B3 ZnO was studied in SCAN, where its isotropic shear modulus μ (Hill approximation) equals 54.73 GPa, its isotropic Young's modulus in the Voigt–Reuss–Hill (VRH) scheme equals 147.3 GPa, its elastic tensor component C11 equals 206.3 GPa, its elastic tensor component C12 equals 135.6 GPa and its elastic tensor component C44 equals 73.36 GPa. In experiments on ZnO (P63mc), the Young's modulus is 123 GPa. In experiments on ZnO (zincite, P63mc), the shear modulus is 46.8 GPa (298 K, isotropic average).
Within GGA-PBE, trigonal SnGeSi4 in P3m1 (remark: without LO-TO splitting) is found to have a maximum zone-center phonon frequency (no LO-TO splitting) of 457 cm^-1.
tetragonal Cs3BrI2 in P4/mmm ((001)-plane biaxial strain: +0.5%) was studied in DFT-LDA, where its effective mass of electrons equals 0.27 m₀.
A nanosheet of GeSb2S4 was studied in SevenNet-0 (machine-learned potential) (remark: doubtful: it includes the strain energy of another functional's geometry), where its formation enthalpy equals -0.2 eV atom⁻¹.
Within GGA-PBE, trigonal HfZr2Sr3O9 in P-3m1 (at the lattice parameters of Ba3Zr2HfO9) (remark: doubtful) is found to have a hole effective mass (harmonic mean over directions) of 1.320 m₀.
Within GGA-PBEsol, orthorhombic NiSi in Pnma is found to have a cell volume per atom of 12 Å3/atom. When NiSi (Pnma) is measured, the volume is 12.10 Å³/atom (diffraction).
Within GGA-PBEsol, monoclinic Ta2YLaO8 in P2 (uniaxial strain ∥ [001]: -0.8%) is found to have a longest center-to-vertex distance in the Y coordination polyhedron of 2.573 angstrom and a ⟨ε⊥⟩ of 0.279 %.
A nanosheet of MoCrSn2Te6 was studied in GGA-PBE, where its IP equals 5.0 eV.